PBEsol+DMFT gives Rb2Ag2TiSe4 [No. 21] a maximum long-time d-shell magnetic moment in the paramagnetic phase of 0.026 μB and a highest instantaneous on-site magnetic moment of the d electrons of 1.513 μB.

GLLB-SC predicts that Sr2ZnPbS4 [P2/m] has a hole effective mass mh* harmonically averaged over directions of 0.722 mₑ.

hybrid DFT (HSE06) gives CaO2 [No. 63] a calculated direct gap Eg,dir of 5.049 eV.

HISS+SOC predicts that Tl2SnHg2Te4 [No. 12] has a calculated energy gap of 0.75 eV.

DFT (PBEsol) predicts that CdZrZn2 [No. 123] has a bulk modulus B of 95 GPa.

hybrid DFT (HSE06) gives SnPb4Se2Te3 [R3m] a volume of 31.9 A^3/atom.

hybrid DFT (HSE06) predicts that Pt5Mg [No. 123] (remark: without LO-TO splitting) has a highest-frequency Γ mode without LO–TO splitting of 304 cm^-1.

SOGGA gives CuAl2O4 spinel a volume of 9.4 A^3/atom. In the lab, it shows a volume of 9.33 Å³/atom (diffraction).

B1WC predicts that Ba3V2O8 [R-3m] (at 8 GPa) has a calculated energy gap of 5.37 eV. In the lab, Ba3V2O8 (rhombohedral, R-3m) at ambient pressure shows an optical gap of 4.0 eV (fundamental absorption boundary, optical absorption).

hybrid DFT (HSE06) gives MgCdS2 [No. 160] a calculated direct gap Eg,dir of 2.967 eV.

DFT (PBEsol) predicts that TaN [No. 221] (same cell size and shape as WN) has a N(E) within ~0.2 eV of EF of 0.687 states/eV per atom.

MS-PBEl predicts that Ir4Pt [No. 87] has a N(E) within ~0.4 eV of EF of 1.000 states/eV per atom.